Task: estimate the r²SCAN result for CuY<sub>3</sub>GeS<sub>7</sub> (#173).
Answer: average volume per atom 20 Å³/atom

In experiments on TeOF2 (P21), the volume is 15.07 Å³/atom (diffraction).
Q: What does r²SCAN give for TeOF2 (P21)?
A: The average volume per atom is 15 Å³/atom.

Task: estimate the r2SCAN+U result for VSnO<sub>2</sub> (#12).
Answer: average volume per atom 14 Å³/atom

Task: estimate the r²SCAN result for Al<sub>14</sub>Mg<sub>3</sub>O<sub>24</sub> (#8).
Answer: average volume per atom 9 Å³/atom

Task: estimate the r²SCAN result for TaSe<sub>4</sub> (#124).
Answer: average volume per atom 23 Å³/atom

Q: What does r2SCAN+rVV10 give for PdSr<sub>3</sub> (#63)?
A: The average volume per atom is 39 Å³/atom.

Task: estimate the r²SCAN result for a statistically disordered mixed crystal of Mo<sub>0.625</sub>W<sub>0.375</sub>O<sub>3</sub> (#14).
Answer: average volume per atom 13 Å³/atom

Q: What does r²SCAN give for a statistically disordered mixed crystal of Hf<sub>0.233</sub>Mg<sub>0.767</sub>Rh (#221)?
A: The average volume per atom is 15 Å³/atom.

Task: estimate the r2SCAN+rVV10 result for Y<sub>3</sub>C<sub>2</sub> (#164).
Answer: average volume per atom 21 Å³/atom

Task: estimate the r²SCAN result for NiAsO<sub>2</sub> (#13).
Answer: average volume per atom 11 Å³/atom

Task: estimate the r²SCAN result for BaGeO3 (P212121).
Answer: average volume per atom 17 Å³/atom

Task: estimate the r²SCAN result for FePS (P21/c).
Answer: average volume per atom 13 Å³/atom

Task: estimate the r²SCAN result for η-Ta<sub>2</sub>N<sub>3</sub>.
Answer: average volume per atom 10 Å³/atom

Experiment gives MnP2O6 (C2/c) a volume of 12.59 Å³/atom (diffraction).
Q: What does r2SCAN+U give for MnP<sub>2</sub>O<sub>6</sub> (#15)?
A: The average volume per atom is 13 Å³/atom.

When Ni2P (P-62m) is measured, the volume is 11.17 Å³/atom (diffraction).
Q: What does r²SCAN give for hexagonal Ni<sub>2</sub>P?
A: The average volume per atom is 11 Å³/atom.

Q: What does r2SCAN+rVV10 give for a random alloy of Cd0.371Zn0.629Se (F-43m)?
A: The average volume per atom is 24 Å³/atom.